With PBEsol, we obtain for LiFeSn2O6 [R3] (remark: not the ground state) a formation energy from the elements of -1.6 eV atom⁻¹.
Experimentally, TiCo2Ge (Fm-3m) has a saturation moment per atom of 0.485 μB (L2_1 Heusler, 5 K, SQUID magnetometry). Calculations on the titanium cobalt germanide TiCo₂Ge [Fm3̄m] with r2SCAN yield a magnetization M of 0.5 μ_B/atom.
Calculations on the rubidium potassium gold phosphide RbK₄AuP₂ [R3̄m] with vdW-DF-cx yield a calculated lowest direct band-gap energy E_dir of 1.450 eV.
With SCAN+rVV10, we obtain for Ba2HgO3 [R-3m] a directionally averaged hole effective mass (harmonic mean) of 1.786 m_0.
Calculations on Nb₃TaAsN₃ [Pmm2] with r2SCAN yield a calculated bandgap energy of 0.0 eV.
Calculations on the yttrium carbide Y₃C₂ [P3̄m1] with PBEsol yield a ρph(300 K) in the ab plane of 33.85 micro-ohm cm, a phonon resistivity ρph parallel to c at T = 300 K of 212.3 micro-ohm cm, an electron-phonon coupling constant λ of 0.226 and an electronic mean free path ℓ at 300 K of 7.222 nm.
Calculations on the Zr-Zn-Al compound ZrZnAl₂ [P4/mmm] with optB88-vdW yield a formation energy from the elements of -0.5 eV atom⁻¹.
Calculations on Ti₄CN₃ [P2/m] with r2SCAN+SOC yield a formation energy from the elements of -1.6 eV atom⁻¹.
With PBEsol, we obtain for ordered Sr₀.₅Ca₀.₅TiN₂ [P4mm] (remark: doubtful) a static k value of 34.
Calculations on ordered HgSn₀.₅Si₀.₅P₂ [I4̄] with r2SCAN+rVV10 yield a formation energy from the elements of -0.1 eV atom⁻¹.
Calculations on ordered Zr₁.₅Ti₁.₅Te₂ [Amm2] with LDA (remark: doubtful) yield a density of electronic states g(E) within roughly 0.2 eV on either side of the Fermi level of 0.679 states/eV per atom.
Calculations on SrAuSb [P-6m2] with r2SCAN yield a lowest Γ-point phonon frequency excluding acoustic modes (imaginary reported as negative) of 35.86 cm⁻¹.
With PBEsol, we obtain for ordered Cs₁.₅Rb₀.₅TlInTe₂ [Pm] a compression modulus of 15 GPa.
With r2SCAN+D3(BJ)-ATM, we obtain for BaCaBiSbO6 [R3] an average volume per atom of 15 Å³ per atom.
With HISS, we obtain for Ga6N2P3As [P3m1] (+3% biaxial strain in the (0001) plane) a calculated bandgap energy of 0.0 eV.
Calculations on ordered MoS₀.₂₅Te₁.₇₅ [P3m1] (-2% uniaxial deformation along [0001]) with r2SCAN yield a calculated bandgap energy of 0.0 eV.
Calculations on the yttrium copper antimonide YCu₃Sb₂ [P3̄m1] with PET-OMAD-S (machine-learned potential) (remark: doubtful: the cell is unstable against strain in DFT) yield a single-crystal elastic constant C11 of 150.4 GPa, a single-crystal elastic constant C12 of 82.99 GPa, a single-crystal elastic constant C13 of 60.79 GPa, a single-crystal elastic constant C33 of 107.6 GPa and a single-crystal elastic constant C44 of -29.07 GPa.
With PBEsol, we obtain for ordered Sr₀.₂₅Ba₀.₇₅S [P4/mmm] a directionally averaged hole effective mass (harmonic mean) of 0.541 m_0, a GH of 27.40 GPa, a modulus of elasticity (Hill average) of 69.01 GPa, a single-crystal elastic constant C11 of 82.11 GPa and a single-crystal elastic constant C12 of 43.42 GPa.
With PBEsol, we obtain for the calcium magnesium cadmium oxide CaMgCd₂O₄ [Cmmm] an average volume per atom of 12 Å³ per atom.
With evGW@r2SCAN, we obtain for BiLaNa₂TeS₃ [Pm] (+0.5% uniaxial deformation along [001]) a calculated lowest direct band-gap energy E_dir of 3.304 eV.
Calculations on the Ta-Ni-Sn compound Ta₂Ni₂Sn [Cmmm] with r2SCAN yield a density of electronic states g(E) within roughly 0.2 eV on either side of the Fermi level of 0.639 states/eV per atom.
With optB88-vdW, we obtain for NiSiGe [F4̄3m] a single-crystal elastic constant C44 of 37.64 GPa, a ν_VRH of 0.367, a longitudinal sound velocity vl (polycrystalline) of 5.204 km/s, a transverse sound velocity vt of the polycrystalline aggregate of 2.388 km/s and a Debye temperature (elastic) of 325.1 K.
With HSE06, we obtain for EuMg6In2 [P4/mmm] a calculated bandgap energy of 0.0 eV.
With HSE06, we obtain for cobalt digermanide [Cmce] (+0.75% biaxial strain parallel to (001)) an average volume per atom of 14 Å³ per atom.